Simulation summary

GGA-PBEsol gives Mo3Ni (Pm-3m) (on the lattice of Fe3Ni) a net moment of 0.0 μB/atom.
optB88-vdW predicts that HfS2 (P63mc) has an elastic constant C33 of 40.86 GPa, an elastic constant C44 of 7.25 GPa and a Poisson's ratio (Hill average) of 0.255.
PET-OMat-S (machine-learned potential) predicts that HfZrNbN₃ (No. 156) has a lowest optical phonon at the zone centre (negative if imaginary) of 114.0 cm⁻¹.
GGA-PBEsol predicts that KNaNiF4 (I4mm) (+2% uniaxial strain along [110]) has a lattice constant a of 3.981 Å, a lattice constant c of 12.31 Å, a density of 3.352 g/cm³, a mean distance to the nearest neighbour of 2.104 Å, a shortest distance from Na to its first shell of neighbours of 2.388 Å and a longest distance from Na to its first shell of neighbours of 2.864 Å.
GGA-PBE predicts that Hg2SSe (R-3m) has an energy of formation of 0.0 eV/atom.
GGA-PBEsol gives B20 iron monosilicide a shear modulus (Hill average) of 146.5 GPa, a Young's modulus (Hill average) of 364.8 GPa, an elastic constant C11 of 411.3 GPa, an elastic constant C12 of 151.8 GPa, an elastic constant C44 of 158.9 GPa and a Poisson's ratio (Hill average) of 0.245. In experiments on FeSi (P213), the shear modulus is 116.5 GPa (ultrasonic interferometry with synchrotron X-rays), the Young's modulus is 312 GPa (polycrystal, 273 K, flexural resonance), the C11 is 316.7 GPa (single crystal, 300 K), the C12 is 113 GPa (single crystal, 300 K) and the C44 is 125.2 GPa (single crystal, 300 K).
PET-OMAD-S (machine-learned potential) predicts that Bi₅Sb₃Se₁₂ (No. 6) has an energy of formation of -0.3 eV/atom.
HSE06@PBE gives HfZr3O8 (Cmmm) a calculated smallest direct gap of 5.445 eV.
GGA-PBE predicts that iridium has a bulk modulus of 349 GPa. Measurements on Ir (Fm-3m) find a bulk modulus of 355 GPa (fcc, 300 K).
HSE gives MgMnS₂ (No. 12) (+2.25% shear strain between [001] and [010]) a largest spin moment on one atom of 4.436 μB.
GGA-PBEsol gives Ca₂FeNbO₆ (No. 123) a volume of 12 Å³/atom.
GGA-PBE gives WMoO₄ (No. 65) a volume of 11 Å³/atom.
AM05 predicts that dimanganese phosphide (No. 189) (no spin) has a density of states within about 0.2 eV of the Fermi level of 1.065 states/eV per atom and an energy relative to the ferromagnetic start of 63.02 meV per Mn atom.
HSE06@PBE gives LaAgSn₂O₆ (No. 123) (at 8 GPa) a calculated smallest direct gap of 3.603 eV.
r²SCAN predicts that V2O5 (Pmmn) (on the lattice of Ta2O5) has a calculated smallest direct gap of 1.341 eV. Experimentally, unstrained V2O5 (Pmmn) has a smallest direct gap of 2.3 eV (powder, diffuse reflectance).
GGA-PBE predicts that TiSi2O6 (C222) (at 3 GPa) has a longest distance from O to its first shell of neighbours of 1.804 Å and a change in volume of -2.701 %.
optB88-vdW gives hcp lithium metal (No. 194) (+1% uniaxial strain along [11-20]) (remark: without LO-TO splitting) a top optical phonon of 318 cm-1.
r²SCAN gives Cd₃Be₃S₅Se (No. 156) a mean electron mass of 0.28 m_e.
GGA-PBEsol gives hexagonal gadolinia (No. 164) a largest spin moment on one atom of 7.008 μB.
PET-OMat-S (machine-learned potential) predicts that InGa₃O₆ (No. 8) (-3% uniaxial strain along [001]) has a volume of 12 Å³/atom.
SevenNet-l3i5 (machine-learned potential) gives Pb₃Sn (No. 160) a volume of 43 Å³/atom.
TASK predicts that Ga₂AlN₃ (No. 71) (-1% uniaxial strain along [100]) has a calculated band gap of 2.6 eV. In experiments on Ga2AlN3 (alloy, P63mc), the band gap is 4.09 eV (film, photoluminescence peak).
GGA-PBEsol gives MgZr₂N₃I (No. 123) a bulk modulus of 113 GPa.
r²SCAN gives K₂BiNbO₆ (No. 225) (at 2 GPa) a mean electron mass of 0.26 m_e.
GGA-PBEsol predicts that silica (No. 56) has a lattice constant a of 4.734 Å, a lattice constant b of 8.094 Å, a lattice constant c of 8.643 Å, a density of 2.410 g/cm³, a mean distance to the nearest neighbour of 1.616 Å and a shortest distance from Si to another atom of 1.610 Å. Experiment gives SiO2 (amorphous, silica glass) a density of 2.21 g/cm³.
GGA-PBEsol gives Ru₂HgSi (No. 123) (-1.2% uniaxial strain along [110]) a density of states within about 0.2 eV of the Fermi level of 1.078 states/eV per atom, a mean Fermi velocity of 3.154 10⁵ m/s, an energy relative to the unstrained cell of 1.466 meV/atom and a uniaxial stress, positive in tension of -2.533 GPa.
SevenNet-0 (machine-learned potential) predicts that Ta3SnS6 (P63/mcm) (+2% biaxial strain in the (11-20) plane, other dimensions held) has an energy relative to the unstrained cell of 7.618 meV/atom and a mean in-plane stress, positive in tension of 2.669 GPa.
PET-OMat-S (machine-learned potential) gives In₂GaSb₃ (No. 119) (remark: without LO-TO splitting) a top optical phonon of 190 cm-1.
SevenNet-l3i5 (machine-learned potential) gives Ca₂RuNbO₆ (No. 87) an energy of formation of -2.3 eV/atom.
optB88-vdW predicts that ScHf₂Nb (No. 25) (-0.75% biaxial strain in the (001) plane) has a density of states within about 0.2 eV of the Fermi level of 0.960 states/eV per atom and a mean Fermi velocity of 2.887 10⁵ m/s.
PBE+D3(BJ) gives MgCd3S4 (Amm2) (-4.5% uniaxial strain along [001]) a calculated smallest direct gap of 1.409 eV.
MACE-MPA-0+D3(BJ) (machine-learned potential) predicts that SnCO₄ (No. 5) (remark: without LO-TO splitting) has a top optical phonon of 1587 cm-1.